Simulation summary

With DFT (PBEsol), we obtain for InAlO$_3$ (P6$_3$/mmc, hexagonal) an a-axis lattice constant of 3.254 angstrom, a lattice constant c of 11.90 angstrom, a calculated density of 5.777 g/cm3, a mean nearest-neighbour distance of 1.940 angstrom and a shortest interatomic distance of 1.879 angstrom.

Calculations on the (0001) surface of MoSnSi (P3212) (11.7 Å film) with MACE-MPA-0 (machine-learned potential) yield a surface formation energy of 0.8 J/m2.

With DFT (PBEsol), we obtain for ScCoSi (Pnma, orthorhombic) an a-axis lattice constant of 6.389 angstrom, a cell length b of 3.956 angstrom, a lattice constant c of 6.728 angstrom, a calculated density of 5.155 g/cm3, a mean nearest-neighbour distance of 2.427 angstrom and a shortest interatomic distance of 2.301 angstrom. In experiments on it, a = 6.401 Å (powder, Guinier X-ray diffraction, on the paper's own axes).

With WC, we obtain for MgCuAg (Imma) an atomic volume of 16 Å³ per atom.

Calculations on a (10-10) film of aluminium arsenide (AlAs) (thickness ~14 Å, N replacing the outermost As atoms) with HSE06 hybrid DFT yield a valence band maximum below the vacuum level of 5.2 eV.

With LDA+SOC, we obtain for LaRhGe$_3$ (I4mm, tetragonal) (remark: doubtful: it includes the strain energy of another functional's geometry) a formation enthalpy of -0.8 eV per atom.

With DFT (PBE), we obtain for 2H-carborundum (10-10) (P6$_3$mc, hexagonal) (10.7 Å film with H-terminated surfaces) an excess energy per unit surface area vs. the bulk and free H$_2$ molecules of -0.060 J/m2.

With DFT (PBE), we obtain for In$_3$AsSb$_2$ (100) (Imm2, orthorhombic) (9.2 Å thick) a surface formation energy of 0.4 J/m2.